PET-MAD-S 1.6 (machine-learned potential) gives Ti2S (space group P63/mmc) a volume of 16.1 A^3/atom. As measured, Ti2S (Pnnm) has a volume of 14.72 Å³/atom (diffraction). MACE-MPA-0 (machine-learned potential) gives ZrAu4 (space group I4/m) a volume of 18.4 A^3/atom. r2SCAN+SOC predicts that NaCl-type yttrium monosulphide has a density of states within about 0.2 eV of the Fermi energy of 0.439 states/eV per atom and a mean carrier speed at the Fermi energy of 9.018 10⁵ m/s. PBEsol+DMFT predicts that FeCo3Ni (space group Pmm2) (remark: not the ground state) has a largest long-lived d-shell local moment in the paramagnetic state of 1.458 μB, a maximum instantaneous local moment of a d shell of 2.238 μB and a m*/m_band of 2.272. MS-PBEl gives TaIr2Al5 (space group I4/mmm) a formation energy per atom of -0.61 eV per atom. PET-OMat-S (machine-learned potential) gives FeNi9Cu2 (space group P4/mmm) (uniaxial ε_[001] = +2.4%, ε_⊥ = 0) a strain energy per atom of 4.801 meV/atom and a uniaxial normal stress (compression negative) of 5.713 GPa. LDA predicts that CoCu3 (space group I4/mmm) has a minimum optical phonon frequency ω_min at the Γ point (imaginary modes negative) of 198.2 1/cm. GGA-PBEsol predicts that K2ZrF4Br2 (space group I4/mmm) has a volume of 24.2 A^3/atom. r²SCAN predicts that Al4ZrTi2O12 (space group R-3) (+1.5% uniaxial strain parallel to [11-20]) has a volume of 9.8 A^3/atom. GGA-PBEsol predicts that ScTlS2O8 (space group P-3m1) (remark: doubtful) has an effective mass of electrons of 1.09 m_e. GGA-PBEsol gives Sn2Pb2GeSTe4 (space group Imm2) (biaxial ε_∥ = +0.5%, (001) plane) (remark: doubtful) an effective mass of electrons of 0.19 m_e. MACE-MPA-0 (machine-learned potential) gives SrCa2Pd9 (space group R-3m) a minimum optical phonon frequency ω_min at the Γ point (imaginary modes negative) of 57.94 1/cm.